Computed values

InAlAsSb [#25], (100) in-plane biaxial strain of +0.75%
functional: SevenNet-0+D3(BJ) (machine-learned potential)
remark: without LO-TO splitting
top zone-centre optical mode: 311 cm-1

NaGa2 [#139]
functional: PW91
remark: without LO-TO splitting
top zone-centre optical mode: 162 cm-1

VNb2CN2 [#156]
functional: PET-OMAD-S (machine-learned potential)
remark: without LO-TO splitting
top zone-centre optical mode: 664 cm-1

Al3PAs2 [#156], (0001) in-plane biaxial strain of +0.5%
functional: GGA-PBEsol
remark: without LO-TO splitting
top zone-centre optical mode: 424 cm-1

1T-NiTe2 [#164], (0001) in-plane biaxial strain of -2%
functional: PBE+D3(BJ)
remark: without LO-TO splitting
top zone-centre optical mode: 230 cm-1

La2MnTiO6 [#123]
functional: CHGNet 0.3.0 (machine-learned potential)
remark: without LO-TO splitting
top zone-centre optical mode: 701 cm-1

Al3P2As [Pmm2], +3.6% shear strain between [001] and [100]
functional: GGA-PBE
remark: without LO-TO splitting
top zone-centre optical mode: 439 cm-1

RuVO4 [#65]
functional: BLYP
remark: without LO-TO splitting
top zone-centre optical mode: 674 cm-1

CoPd3Ni2 [#38]
functional: MACE-MPA-0 (machine-learned potential)
remark: without LO-TO splitting
top zone-centre optical mode: 233 cm-1

α-Sc
functional: GGA-PBEsol
remark: without LO-TO splitting
top zone-centre optical mode: 235 cm-1
measured: highest zone-centre phonon = 230.5 cm⁻¹ (inelastic neutron scattering)

MoSiC2 [#156], (10-10) in-plane biaxial strain of +2%
functional: GGA-PBEsol
remark: without LO-TO splitting
top zone-centre optical mode: 764 cm-1

Ga2TeSe [#160]
functional: revPBE+D3(BJ)
remark: without LO-TO splitting
top zone-centre optical mode: 295 cm-1